Computed values

Q: What does HSEsol give for GdRu2 [P63/mmc]?
A: The net spin moment is 2.05 μB/atom.
Experiment gives it a saturation moment per atom of 2.12 μB (C14).

Q: What does HSE06 hybrid DFT give for olivine lithium nickel phosphate (remark: in its own antiferromagnetic order)?
A: The net spin moment is 0.00 μB/atom.

Q: What does GGA-PBE give for cubic SmRh2 [Fd-3m, No. 227] (remark: 4f moments left out)?
A: The net spin moment is 0.00 μB/atom.
In experiments on it, the saturation moment per atom is 0.177 μB (cubic Laves).

Task: estimate the revPBE+D3 result for rhombohedral NaYbS2 [R-3m, No. 166] (remark: in its own antiferromagnetic order).
Answer: net spin moment 0.00 μB/atom
Experiment gives it a saturation moment per atom of 0.4 μB (in a saturating field, in the basal plane, high-field magnetization).

Task: estimate the SCAN result for hexagonal lutetium manganite [P63cm, No. 185] (remark: in its own antiferromagnetic order).
Answer: net spin moment 0.00 μB/atom

Task: estimate the PBE0 result for Sr2CuO2Br2 [I4/mmm] (remark: in its own antiferromagnetic order).
Answer: net spin moment 0.00 μB/atom

Task: estimate the r²SCANh result for C15 ZrV2 [Fd-3m].
Answer: net spin moment 0.05 μB/atom

Task: estimate the r²SCAN0 result for CuMnO2 [C2/m] (remark: in its own antiferromagnetic order).
Answer: net spin moment 0.00 μB/atom

Task: estimate the MS2 result for MgCr2O4 [Fd-3m] (remark: in its own antiferromagnetic order).
Answer: net spin moment 0.00 μB/atom

Task: estimate the RPBE result for austenitic Ni2MnGa.
Answer: net spin moment 1.06 μB/atom
When it is measured, the saturation moment per atom is 1.05 μB.

Task: estimate the HSEsol result for wolframite-type MnMoO4 [P2/c] (remark: in its own antiferromagnetic order).
Answer: net spin moment 0.00 μB/atom

Task: estimate the PBE+D3 result for perovskite potassium copper trifluoride [I4/mcm, No. 140] (remark: in its own antiferromagnetic order).
Answer: net spin moment 0.00 μB/atom

Task: estimate the r2SCAN meta-GGA result for VAu2 [Cmcm] (remark: in its own antiferromagnetic order).
Answer: net spin moment 0.00 μB/atom

Q: What does AM05 give for AlB2-type VB2 [P6/mmm]?
A: The net spin moment is 0.00 μB/atom.

Task: estimate the HSEsol result for galaxite (manganese aluminum oxide) (remark: in its own antiferromagnetic order).
Answer: net spin moment 0.00 μB/atom

Task: estimate the vdW-DF2 result for tetragonal CoGa3 [P42/mnm, No. 136].
Answer: net spin moment 0.00 μB/atom

Task: estimate the MS2 result for hexagonal Th7Rh3 [P63mc, No. 186].
Answer: net spin moment 0.00 μB/atom

Task: estimate the HSEsol result for GdRh2 [Fd-3m].
Answer: net spin moment 2.32 μB/atom
In the lab, it shows a net moment of 2.33 μB/atom (roughly, by magnetic measurements).

Q: What does vdW-DF2 give for CeIr2 [Fd-3m]?
A: The net spin moment is 0.00 μB/atom.

Task: estimate the vdW-DF3-opt2 result for cubic Ni2MnIn [Fm-3m, No. 225].
Answer: net spin moment 1.03 μB/atom
In the lab, it shows a saturation moment per atom of 1.143 μB (low-temperature magnetization).

Task: estimate the PBE0 result for Magnéli phase tetravanadium heptoxide (remark: in its own antiferromagnetic order).
Answer: net spin moment 0.00 μB/atom

Q: What does HSE06+D3 give for C15 NbCr2 [Fd-3m]?
A: The net spin moment is 0.06 μB/atom.

Q: What does rev-vdW-DF2 give for orthorhombic Cs2AgF4 [Cmce, No. 64] (remark: in its own antiferromagnetic order)?
A: The net spin moment is 0.00 μB/atom.
Experimentally, it has a saturation moment per atom of 0.1143 μB (K2NiF4-type layered perovskite, powder, 5 K, field-magnetization scan).

Q: What does r²SCAN+D4 give for hexagonal Cr2GaC (chromium gallium carbide) [P63/mmc, No. 194] (remark: in its own antiferromagnetic order)?
A: The net spin moment is 0.00 μB/atom.